Calculated properties

With LDA, we obtain for Au₄In₇Sn intermetallic (space group P4̄3m, cubic) an E_f of -0.21 eV/atom.
With GGA-PBEsol, we obtain for Cr₃SiO₈ (space group Pmmm, orthorhombic) a density of states within about 0.4 eV of the Fermi energy of 0.322 states/eV per atom, a spin polarization around the Fermi energy of 98.16 % and a maximum site-projected spin moment of 2.100 μ_B.
With GFN1-xTB (tight binding), we obtain for B₂NP (space group Cm, monoclinic) a volume per atom of 8.9 Å³/atom.
With revPBE, we obtain for B₆N₅P (space group R3, rhombohedral) (biaxially strained by -2.4% in the (0001) plane) an electron effective mass m* of 0.41 m0.
In the lab, unstrained BaSnO3 (Pm-3m) shows a volume of 13.87 Å³/atom (diffraction). Calculations on cubic BaSnO₃ (under uniaxial strain of -0.5% in the [111] direction) with rigid-ion Morse (force field) yield a volume per atom of 14.0 Å³/atom.
With PET-OMat-S (machine-learned potential), we obtain for the tantalum niobium nitride Ta₃Nb₄N₇ (space group I4mm, tetragonal) a lowest q = 0 optical phonon frequency ν_opt (minus sign if imaginary) of 42.05 cm^-1.
Experimentally, Ag (fcc, Fm-3m) has a bulk modulus of 101 GPa (298 K). With PET-OMat-S (machine-learned potential), we obtain for 2H-Ag a bulk modulus B_0 of 87 GPa.
With GGA-PBEsol, we obtain for Hf₂SSe₃ (space group C2, monoclinic) a theoretical density of 5.683 g cm⁻³, a mean nearest-neighbor separation of 2.452 Å, an a-axis length of 8.270 Å, a lattice parameter b of 10.70 Å, a lattice parameter c of 8.265 Å and a conventional-cell β of 90.31 °.
With PBE+rVV10L, we obtain for the zirconium nitride Zr₃N (space group R3̄c, rhombohedral) (-2.25% equibiaxial strain in (0001), other strain components zero) (remark: doubtful: it includes the strain energy of another functional's geometry) a strain-induced change in total energy of 37.18 meV atom⁻¹.
With rigid-ion Morse (force field), we obtain for Mg3ZnO4 (space group Pmmm) (+3.38% shear strain between [001] and [100]) a strain-induced change in total energy of 3.227 meV atom⁻¹ and a shear component of the stress tensor of 3.265 GPa.
Calculations on the zinc gallium indium oxide Zn₂GaIn₃O₈ (space group R3̄m, rhombohedral) (biaxially strained by +1.2% in the (0001) plane) with GGA-PBEsol yield a strain-induced change in total energy of 2.631 meV atom⁻¹ and an average in-plane stress (tensile positive) of 3.349 GPa.
Calculations on CoNi₂Cu₂ intermetallic (space group R3m, rhombohedral) with GGA-PBEsol yield a volume per atom of 10.7 Å³/atom.